Calculated properties

Crystal, Symmetry, System, Functional, Remark, Result, lab value
GeH₃BCl₅PPb, No. 11, pressurized to 1 GPa, rVV10, -, conduction-band effective mass 1.05 m_0, -
GeBi₂Te₄, No. 166, under biaxial strain of -1% in the (101̄0) plane, r2SCAN+rVV10, -, unit cell dimension a 4.341 Å; c-axis lattice parameter 41.64 Å; ρ 7.400 g cm⁻³; mean nearest-neighbour (NN) spacing 3.016 Å; shortest Ge–X distance (X in the first shell) 2.984 Å; longest Ge–neighbour distance in the first coordination sphere 2.996 Å, "unstrained GeBi2Te4 (R-3m): a = 4.28, c = 39.2 Å (diffraction); unstrained GeBi2Te4 (hexagonal, R-3m): density = 7.54 g/cm³ (experimental density)"
PdNiSn6, P-1, -, DFT-HSE06, -, formation energy from the elements -0.12 eV atom⁻¹, -
Hf5MoNi4, P4/mmm, -, DFT-r2SCAN, -, formation energy from the elements -0.32 eV atom⁻¹, -
WMoSe₄, No. 6, -, HSE06+D3, -, ρ 8.140 g cm⁻³; mean nearest-neighbour (NN) spacing 2.509 Å; unit cell dimension a 6.538 Å; lattice constant b 13.13 Å; c-axis lattice parameter 6.537 Å; angle β between the conventional lattice vectors a and c 120.0 degrees, -
B19 TiAu, Pmma, at 2.5 GPa, PBEsol+DMFT, -, largest local d moment surviving at long times in the paramagnet 0.480 μB; largest instantaneous d-shell magnetic moment 1.721 μB; quasiparticle mass renormalization 1.510, -
CaAu₄Hg₂, No. 139, -, WC, -, density of states within about 0.2 eV of the Fermi energy 0.269 states/eV per atom, -
C12H8AuN5O3, C2, -, rVV10, doubtful, hole conductivity effective mass (directional harmonic mean) 2.445 m_0, -
Lu2AsO2, I4/mmm, -, WC, -, computed energy gap 0.00 eV, -
C₆H₈N₂O₂, No. 14, -, HISS, -, conduction-band effective mass 2.57 m_0, -
Mn₂SeTe, No. 59, -, DFT-HSE06, not the ground state, net magnetization 2.50 μ_B/atom, -
PbGe₂Si₅, No. 25, pressurized to 2 GPa, r2SCAN+rVV10, "doubtful: the k-mesh, or the interpolation on it, may be too coarse", refractive index n (λ = 589 nm) 4.686, -